At the SCAN level, half-Heusler LiZnN shows a volume of 9.5 Å³/atom. In experiments on it, the volume is 9.67 Å³/atom (diffraction).